Simulation summary

[MACE-MPA-0 (machine-learned potential)] Zn₄S₂SeTe (#25), under biaxial strain of -3% in the (010) plane: energy relative to the unstrained cell = 13.73 meV/atom, mean in-plane stress, positive in tension = -3.174 GPa
[DFT-PBEsol] WC-type vanadium nitride: volume = 8 Å³ per atom [expt.: VN (Fm-3m): volume 8.82 Å³/atom (293 K, diffraction)]
[rVV10] Ge₂Sc₂Te₅ (#164): elastic constant C13 = 20.48 GPa, elastic constant C33 = 54.94 GPa, elastic constant C44 = 16.94 GPa
[DFT (LDA)] Te₂MoO₉ (#65): mean electron effective mass = 0.37 electron masses
[AM05] titanium palladium germanide (TiPdGe) (#189), with the lattice vectors of TiCoGe: density of states within about 0.2 eV of the Fermi level = 0.552 states/eV per atom
[SevenNet-l3i5 (machine-learned potential)] CaCu5-type LaCo₅ (#191), under biaxial strain of -1% in the (0001) plane: energy relative to the unstrained cell = 1.471 meV/atom, mean in-plane stress, positive in tension = -1.642 GPa
[MACE-MPA-0 (machine-learned potential)] ordered Cd₀.₅Hg₀.₅S (#115), +2% uniaxial deformation along [110], cell otherwise fixed: lowest optical phonon at the zone centre (negative if imaginary) = 35.22 cm⁻¹
[MACE-MPA-0 (machine-learned potential)] vanadium nickel silicide (VNiSi₄) (#166) (remark: without LO-TO splitting): highest zone-center phonon frequency = 315 cm⁻¹
[PBE+D3(BJ)] TaMo2ReS8 (Pmm2), -1% biaxial strain in the (010) plane (remark: doubtful): mean electron effective mass = 0.59 electron masses
[MACE-MPA-0 (machine-learned potential)] intermetallic RuCo₃ (#65): shear modulus (Hill average) = 118.3 GPa, Young's modulus (Hill average) = 299.2 GPa, Poisson's ratio (Hill average) = 0.265, longitudinal speed of sound in a polycrystal = 6.150 km/s, transverse speed of sound in a polycrystal = 3.480 km/s, elastic Debye temperature = 506.0 K
[DFT-PBE] Sc₂AlBN₄ (#6), with the lattice vectors of Ga₂AlBN₄ (remark: doubtful): hole mass (harmonic mean over directions) = 1.476 m_e
[PET-MAD-S 1.6 (machine-learned potential)] Ge₂ZnH₆ (#139): formation energy = 0.6 eV per atom